Computed values

compound & space group & system & method & result & lab value \\
\hline
Ni2ZnSn6 & P4/mbm & - & PBE & unit-cell parameter a 6.658 Å; lattice parameter c 8.629 Å & - \\
Cs₂SiCl₂F₄ & I4/mmm & under biaxial strain of +1% in the (110) plane & r2SCAN & unit-cell parameter a 6.952 Å; lattice parameter c 8.470 Å; crystal density 3.576 g/cm^3; mean nearest-neighbour (NN) spacing 2.178 Å; distance from silicon to the closest atom in its first coordination shell 1.683 Å; maximum distance from Si to its first-shell neighbors 1.686 Å & - \\
WSeTe & - & freestanding sheet & PBEsol & unit-cell parameter a 3.376 Å; unit-cell parameter b 5.824 Å; mean nearest-neighbour (NN) spacing 2.584 Å; thickness between the outermost atoms 3.764 Å; distance from tungsten to the closest atom in its first coordination shell 2.523 Å; maximum distance from W to its first-shell neighbors 2.709 Å & - \\
Ti₄Mo₂CN & P-3m1 & P = 8 GPa & PBE & unit-cell parameter a 2.901 Å; lattice parameter c 14.10 Å; crystal density 6.615 g/cm^3; mean nearest-neighbour (NN) spacing 2.263 Å; distance from nitrogen to the closest atom in its first coordination shell 2.061 Å; maximum distance from N to its first-shell neighbors 2.061 Å & - \\
Ta₂WCN₂ & Pm & under uniaxial strain of +1.2% in the [001] direction & r2SCAN & unit-cell parameter a 5.170 Å; unit-cell parameter b 2.886 Å; lattice parameter c 5.299 Å; crystal density 14.19 g/cm^3; mean nearest-neighbour (NN) spacing 2.083 Å; distance from tungsten to the closest atom in its first coordination shell 2.135 Å & - \\
columbite titanium dioxide & - & under uniaxial strain of +1.6% in the [001] direction & PBE & unit-cell parameter a 4.553 Å; unit-cell parameter b 5.553 Å; lattice parameter c 5.010 Å; crystal density 4.188 g/cm^3; mean nearest-neighbour (NN) spacing 1.884 Å; distance from titanium to the closest atom in its first coordination shell 1.884 Å & TiO2 (Pbcn): a = 4.531, b = 5.501, c = 4.906 Å (powder, on the paper's own axes); unstrained TiO2 (columbite TiO2-II, Pbcn): density = 4.33 g/cm³ \\
GaAlNP & Pmm2 & - & PBE & unit-cell parameter a 3.512 Å; unit-cell parameter b 3.572 Å; lattice parameter c 4.948 Å; crystal density 3.791 g/cm^3; mean nearest-neighbour (NN) spacing 2.084 Å & - \\
In₃Cu₅O₄ & Pm & - & PBEsol & unit-cell parameter a 5.192 Å; unit-cell parameter b 6.625 Å; lattice parameter c 5.687 Å; crystal density 6.596 g/cm^3; mean nearest-neighbour (NN) spacing 1.947 Å; conventional unit-cell parameter β 110.8 degrees & - \\
bütschliite K₂CaC₂O₆ & - & under biaxial strain of +3% in the (0001) plane & r2SCAN & unit-cell parameter a 5.558 Å; lattice parameter c 17.36 Å; crystal density 2.557 g/cm^3; mean nearest-neighbour (NN) spacing 1.679 Å; distance from potassium to the closest atom in its first coordination shell 2.879 Å; maximum distance from K to its first-shell neighbors 3.061 Å & unstrained K2CaC2O6 (R-3m): a = 5.38, c = 18.12 Å (X-ray diffraction); unstrained K2CaC2O6 (bütschliite, R-3m): density = 2.61 g/cm³ (X-ray density) \\
LuBiAl₂O₆ & P4/mmm & - & PBE & unit-cell parameter a 5.289 Å; lattice parameter c 3.728 Å; crystal density 8.502 g/cm^3; mean nearest-neighbour (NN) spacing 2.019 Å; distance from oxygen to the closest atom in its first coordination shell 1.864 Å; maximum distance from O to its first-shell neighbors 1.871 Å & - \\
alpha-Sn & Fd-3m & at 1 GPa & r2SCAN & unit-cell parameter a 6.520 Å; crystal density 5.689 g/cm^3; mean nearest-neighbour (NN) spacing 2.823 Å; distance from tin to the closest atom in its first coordination shell 2.823 Å; maximum distance from Sn to its first-shell neighbors 2.823 Å; volume strain εV -2.172 % & Sn (grey tin, Fd-3m) at ambient pressure: density = 5.75 g/cm³ (293 K); Sn (α, Fd-3m) at ambient pressure: a = 6.489 Å \\
AgMnO₂ & Cmcm & - & PBEsol & unit-cell parameter a 2.888 Å; unit-cell parameter b 5.467 Å; lattice parameter c 12.37 Å; crystal density 6.627 g/cm^3; mean nearest-neighbour (NN) spacing 1.968 Å; distance from silver to the closest atom in its first coordination shell 2.080 Å & - \\
FeNiB & Ima2 & under biaxial strain of +1.2% in the (001) plane & PBEsol & unit-cell parameter a 4.237 Å; unit-cell parameter b 5.049 Å; lattice parameter c 4.903 Å; crystal density 7.938 g/cm^3; mean nearest-neighbour (NN) spacing 2.121 Å; distance from iron to the closest atom in its first coordination shell 2.129 Å & - \\
lithium niobite (LiNbO₂) & - & under uniaxial strain of -1.2% in the [0001] direction & PBEsol & unit-cell parameter a 2.893 Å; lattice parameter c 10.26 Å; crystal density 5.889 g/cm^3; mean nearest-neighbour (NN) spacing 2.097 Å; distance from lithium to the closest atom in its first coordination shell 2.089 Å; maximum distance from Li to its first-shell neighbors 2.089 Å & unstrained LiNbO2 (P63/mmc): a = 2.9, c = 10.46 Å (experimental value quoted from earlier work) \\
MoCo9 & P-6m2 & +0.8% biaxial strain in the (0001) plane & PBEsol & unit-cell parameter a 2.533 Å; lattice parameter c 19.91 Å; crystal density 9.406 g/cm^3; mean nearest-neighbour (NN) spacing 2.442 Å; distance from cobalt to the closest atom in its first coordination shell 2.429 Å; maximum distance from Co to its first-shell neighbors 2.615 Å & - \\
WSSe & P3m1 & under biaxial strain of +1.6% in the (0001) plane & PBE+D3(BJ) & unit-cell parameter a 3.264 Å; lattice parameter c 24.76 Å; crystal density 8.570 g/cm^3; mean nearest-neighbour (NN) spacing 2.472 Å; distance from sulfur to the closest atom in its first coordination shell 2.423 Å; maximum distance from S to its first-shell neighbors 2.433 Å & - \\
HfZrSi₂O₈ & I-4m2 & - & PBE & unit-cell parameter a 6.661 Å; lattice parameter c 6.019 Å; crystal density 5.644 g/cm^3; mean nearest-neighbour (NN) spacing 1.723 Å & - \\
InGa₂AlSb₄ & P1 & - & r2SCAN & unit-cell parameter a 4.415 Å; unit-cell parameter b 7.654 Å; lattice parameter c 7.656 Å; crystal density 5.227 g/cm^3; mean nearest-neighbour (NN) spacing 2.678 Å & - \\
Sb₂S & Cmce & P = 2 GPa & PBEsol & unit-cell parameter a 3.794 Å; unit-cell parameter b 13.52 Å; lattice parameter c 11.06 Å; crystal density 6.450 g/cm^3; mean nearest-neighbour (NN) spacing 2.647 Å; distance from antimony to the closest atom in its first coordination shell 2.512 Å & - \\
α-tin monoxide & - & under biaxial strain of -1% in the (001) plane & rVV10 & unit-cell parameter a 3.851 Å; lattice parameter c 4.996 Å; crystal density 6.037 g/cm^3; mean nearest-neighbour (NN) spacing 2.257 Å; distance from oxygen to the closest atom in its first coordination shell 2.257 Å; maximum distance from O to its first-shell neighbors 2.257 Å & unstrained SnO (litharge type (B10), P4/nmm): a = 3.796 Å; unstrained SnO (tetragonal, P4/nmm): density = 6.446 g/cm³ \\
PtPd₃Ni₂Si₃ & Amm2 & under uniaxial strain of -2% in the [001] direction & PBEsol & unit-cell parameter a 3.570 Å; unit-cell parameter b 10.61 Å; lattice parameter c 6.147 Å; crystal density 10.22 g/cm^3; mean nearest-neighbour (NN) spacing 2.351 Å; distance from platinum to the closest atom in its first coordination shell 2.368 Å & - \\
MnFe₂ & C2/m & under biaxial strain of -0.75% in the (001) plane & PBEsol & unit-cell parameter a 7.657 Å; unit-cell parameter b 3.416 Å; lattice parameter c 2.457 Å; crystal density 9.003 g/cm^3; mean nearest-neighbour (NN) spacing 2.401 Å; distance from iron to the closest atom in its first coordination shell 2.387 Å & - \\
SrMnV₃O₁₀ & P-1 & - & PBE+U & unit-cell parameter a 6.218 Å; unit-cell parameter b 7.460 Å; lattice parameter c 9.070 Å & - \\
Ba₂Hf₂Se₃Te₃ & P-6m2 & P = 2 GPa & PBE & unit-cell parameter a 7.420 Å; lattice parameter c 6.411 Å; crystal density 6.798 g/cm^3; mean nearest-neighbour (NN) spacing 2.932 Å; average nearest-neighbor distance at the 7-coordinate Hf site 2.804 Å & - \\